Calculated properties

Formula & Symmetry & System & Theory & Remark & Result & experiment \\
\hline
Cs2PdSe4 & Ibam & - & r²SCAN+rVV10 & - & density 4.77 g/cm^3; atomisation energy per atom 3.20 eV/atom & - \\
Nb$_{2}$Co$_{6}$Ba$_{8}$O$_{23}$ & P1 & - & r²SCAN+U & - & formation enthalpy -2.39 eV/atom & - \\
Pt$_{9}$B & P-31m & - & PBE & - & density 19.58 g/cm^3; decomposition energy (negative if stable) 20 meV/atom; atomisation energy per atom 5.67 eV/atom; Fermi-level density of states 1.32 per eV per atom & - \\
Na2AgI4 & P-1 & - & r2SCAN & - & formation enthalpy -0.93 eV/atom & - \\
Ta$_{3}$TiHoC$_{5}$ & R3m & no spin & PBE & - & bulk modulus K 261 GPa & - \\
Bi$_{2}$Sr$_{2}$Ba & P-3m1 & - & r²SCAN+rVV10 & - & formation enthalpy -1.13 eV/atom & - \\
Rb2Ga2SeS3 & Cm & - & r²SCAN+rVV10 & - & cell volume per atom 28.6 Å³/atom & - \\
NiKCs$_{2}$F$_{6}$ & I4/mmm & - & r²SCAN+U & - & cell volume per atom 17.8 Å³/atom & - \\
LuIr3B2 & P6/mmm & no spin & r2SCAN & - & G-modulus 136 GPa; E 348 GPa & - \\
PuLuO$_{4}$ & P4/mmm & - & r2SCAN & the magnetic order is undecided & magnetization M 0.50 Bohr magnetons per atom & - \\
RuOCl$_{2}$F & P4$_{2}$/mnm & - & r2SCAN & - & largest site-resolved magnetic moment 1.12 Bohr magnetons; magnetic polarization J 0.00 T; energy of the lowest non-ferromagnetic order relative to the ferromagnetic state -224 meV per magnetic atom & - \\
BiYBa$_{2}$O$_{6}$ & R-3 & - & r2SCAN & - & cell volume per atom 15.9 Å³/atom & BiYBa2O6 (Fm-3m): volume = 15.73 Å³/atom (diffraction) \\